DFT results

[HSE03] Au3Sb (Pmmn): calculated band gap = 0.0 eV
[SevenNet-0 (machine-learned potential)] Co6BGe2 (No. 189): elastic constant C44 = 90.26 GPa, highest zone-centre vibration of the computed cell = 525.0 cm⁻¹, Poisson's ratio (Hill average) = 0.367, longitudinal speed of sound in a polycrystal = 6.068 km/s, transverse speed of sound in a polycrystal = 2.778 km/s, elastic Debye temperature = 421.9 K
[HSE06] TiGa2, (001)-oriented slab, thickness ≈ 12 Å, Ge substituted for the outermost Ga: density of states within about 0.2 eV of the Fermi level = 0.384 states/eV per atom
[PBEsol] CoNi2Sn4 (No. 12): density of states within about 0.2 eV of the Fermi level = 0.549 states/eV per atom
[SevenNet-0 (machine-learned potential)] Au4Cu2ZrPbTe8 (No. 38): volume = 32 Å³ per atom
[PBEsol+D3(BJ)] InGa2P3 (No. 31), neutral gallium antisite on the phosphorus site (next to 4 Ga), 24-atom cell, chemical potentials of the pure elements (remark: doubtful: it includes the strain energy of another functional's geometry): formation energy = 2.3 eV
[r2SCAN+rVV10] InAlS3 (No. 36), ultrathin sheet, N = 2 layers: cleavage energy = 0.3 J/m²
[r2SCAN] Ti4Mn16AlGa3 (No. 215) (remark: doubtful: the cells may be in different spin or electronic states, so their differences needn't come from the stated change): volume = 12 Å³ per atom
[PBEsol] isoferroplatinum (FePt3), substitutional lithium impurity at the platinum site, 1 of 24 replaced (remark: not the ground state): substitution energy = -0.4 eV
[PBEsol] Ag2HgSiSe4 (I-42m), (100) surface, 5.8 Å film: ionization energy = 5.6 eV
[PBEsol] Ta2Nb2TiC5 (No. 160), substitutional zirconium impurity at the niobium site (site 2 of 2), 1 of 8 replaced: substitution energy = -0.5 eV
[r2SCAN] BaCu3O4 (No. 65): lattice constant a = 5.509 Å, lattice constant b = 10.97 Å, lattice constant c = 3.954 Å; vs experiment: a = 5.5, b = 10.98, c = 3.92 Å (diffraction, on the paper's own axes)